r2SCAN+rVV10 run on Au2InGa2Sn (P-4m2) finished: atomic volume = 21 Å³/atom
r2SCAN run on α-PbO2-type SnO2 (Pbcn) finished: atomic volume = 12 Å³/atom [observed: SnO2 (P42/mnm): volume 11.91 Å³/atom (diffraction)]
r2SCAN+rVV10 run on LaPt3B (P4mm) finished: atomic volume = 17 Å³/atom
r2SCAN run on B2 MnZn (Pm-3m) finished: atomic volume = 14 Å³/atom [observed: volume 14.47 Å³/atom (diffraction)]
r2SCAN run on Rb4SnO4 (P-1) finished: atomic volume = 23 Å³/atom [observed: volume 22.45 Å³/atom (293 K, diffraction)]
r2SCAN run on lithium indium tungstate (C2/c) finished: atomic volume = 12 Å³/atom [observed: volume 11.47 Å³/atom (293 K, diffraction)]
r2SCAN run on malayaite (CaSnSiO5) finished: atomic volume = 12 Å³/atom [observed: volume 12.13 Å³/atom (300 K, diffraction)]
r2SCAN run on NiRuAl2 (Fm-3m) finished: atomic volume = 12 Å³/atom
r2SCAN+rVV10 run on ZnInGaS4 (I-4) finished: atomic volume = 22 Å³/atom
PBE run on half-Heusler NiZnSb finished: atomic volume = 18 Å³/atom
r2SCAN+rVV10 run on lithium orthoniobate (P2/c) finished: atomic volume = 9 Å³/atom [observed: Li3NbO4 (C2/m): volume 9.48 Å³/atom (300 K, diffraction)]
r2SCAN+rVV10 run on La2IrGe2 (C2/m) finished: atomic volume = 23 Å³/atom
r2SCAN run on TlMoO2(PO4) (Fddd) finished: atomic volume = 15 Å³/atom [observed: volume 14.89 Å³/atom (diffraction)]
r2SCAN run on Cu5Ga (C2/m) finished: atomic volume = 12 Å³/atom
r2SCAN+rVV10 run on NaNbTe2 (P6_3/mmc) finished: atomic volume = 25 Å³/atom
r2SCAN+rVV10 run on HgTa2O6 (P-31m) finished: atomic volume = 13 Å³/atom